Simulation summary

| Compound | Symmetry | System | Functional | Result | experimental value |
|---|---|---|---|---|---|
| Na2Cr2O7 | P-3 | - | r²SCAN+rVV10 | average volume per atom 12.0 Å3/atom | Na2Cr2O7 (P-1): volume 14.97 Å³/atom (diffraction) |
| MgHgZn2Te4 | I-42m, #121 | - | r²SCAN+rVV10 | enthalpy of formation -0.55 eV per atom | - |
| ZnGeP2 | P-4m2, #115 | - | r2SCAN | average volume per atom 19.9 Å3/atom | ZnGeP2 (I-42d): volume 20.05 Å³/atom (diffraction) |
| La2Ta2O7Cl2 | C2/m | - | r2SCAN | calculated density 6.94 g/cm3; formation energy ΔE_cp relative to the most competing phases -5 meV/atom; cohesion energy 6.87 eV per atom | - |
| Li9Cu7Te8 | F-43m, #216 | - | r²SCAN+rVV10 | enthalpy of formation -0.65 eV per atom | - |
| Ta12Ag6N5 | C2/m, #12 | - | PBEsol | enthalpy of formation -0.57 eV per atom | - |
| wurtz-stannite Cu2HgSiS4 | - | (1 1 0) facet | r2SCAN | γ_surf 0.26 J/m² | - |
| Sr7Bi2Sn23O32 | P1 | - | HSE06 | calculated band gap with SOC 1.10 eV; calculated density 5.82 g/cm3 | - |